DFT results

Formula, Space group, lab value, Functional, Mean atomic volume [Å³ per atom]
Ga2AlN3, P3m1, -, SevenNet-l3i5+D3(BJ) (machine-learned potential), 11.1
zinc blende aluminum arsenide, F-43m, volume = 22.67 Å³/atom (diffraction), r²SCAN, 22.9